Simulation summary

CuIn₂AsSe₂ (space group #119), +1.5% biaxial strain in the (001) plane | PBEsol+SOC | V/N: 25.7 A^3/atom
CsKRb2Li4Te4 (space group I4mm), -1.5% biaxial strain in the (001) plane | PBEsol | V/N: 31.0 A^3/atom
CsKGaCl₅ (space group #44) | PET-OMat-S (machine-learned potential) | V/N: 34.4 A^3/atom
SrMgAgSn₂ (space group #119), +1.5% uniaxial strain along [001] | HSE03 | V/N: 26.9 A^3/atom
Nb10CoRh (space group C2/m), +1.5% biaxial strain in the (100) plane | r2SCAN | V/N: 17.2 A^3/atom
MnTe (manganese monotelluride) (space group #136) | MS-B86bl (remark: not the ground state) | V/N: 34.4 A^3/atom [measured: MnTe (P63/mmc): volume 25.70 Å³/atom (300 K, diffraction)]
delafossite CuInO2 (space group R-3m), -0.5% uniaxial strain along [0001] | PBEsol | V/N: 13.5 A^3/atom [measured: unstrained CuInO2 (R-3m): volume 13.60 Å³/atom (diffraction)]
ordered Hf₀.₂Zr₀.₈ (space group #71), +2% biaxial strain in the (010) plane | PET-MAD-S 1.6 (machine-learned potential) | V/N: 23.7 A^3/atom